Q: What does PBE give for the (11-20) surface of InGaAs2 (space group R3m) (8.4 Å film)?
A: The computed E$_g$ (direct) is 0.924 eV.
In the lab, bulk Ga0.5In0.5As (alloy, F-43m) shows a band gap of 0.81 eV.

Task: estimate the HSE06@PBE result for CsRbCl2 (space group P-3m1).
Answer: computed E$_g$ (direct) 6.320 eV

Task: estimate the r²SCAN result for the (11-20) surface of KLuS2 (space group R-3m) (4.0 Å film).
Answer: computed E$_g$ (direct) 3.458 eV

Q: What does PBEsol give for the SnS$_2$(1 1 0) surface (space group I$\bar{4}$2d) (thickness t = 8.1 Å)?
A: The computed E$_g$ (direct) is 1.631 eV.
As measured, bulk SnS2 (P-3m1) has a smallest direct gap of 2.88 eV (optical measurement).

Task: estimate the HSE06@PBE result for the (11-20) surface of CdZn2S2Se (space group P3m1) (3.9 Å film).
Answer: computed E$_g$ (direct) 3.452 eV

Task: estimate the HSE06@PBE result for a sheet of InGaSe2 (space group Pm) (2 layers).
Answer: computed E$_g$ (direct) 1.847 eV

Q: What does PBE+D3(BJ) give for the (11-20) surface of SnSi3C4 (space group P3m1) (8.0 Å film)?
A: The computed E$_g$ (direct) is 0.591 eV.

Task: estimate the HSE06@PBE result for the (100) surface of GaAlAs2 (space group Pmn21) (12.2 Å film).
Answer: computed E$_g$ (direct) 1.642 eV

Q: What does PBE+D3 give for a sheet of GeP (space group C2/m) (1 layer)?
A: The computed E$_g$ (direct) is 1.827 eV.
In the lab, bulk GeP (C2/m) shows a band gap of 0.9 eV.

Q: What does HSE06@PBE give for a 2D sheet of Sn$_3$ZnO$_4$ (space group Pmm2) (2-layer)?
A: The computed E$_g$ (direct) is 2.186 eV.

Task: estimate the HSE06@PBE result for the (100) surface of α-MgH2 (space group P42/mnm) (6.8 Å film).
Answer: computed E$_g$ (direct) 4.604 eV

Q: What does PBE+D3(BJ) give for a sheet of HfTiS2Se2 (space group Cm) (1 layer) (remark: doubtful: the gap is so narrow that the bands may be crossed or inverted)?
A: The computed E$_g$ (direct) is 0.145 eV.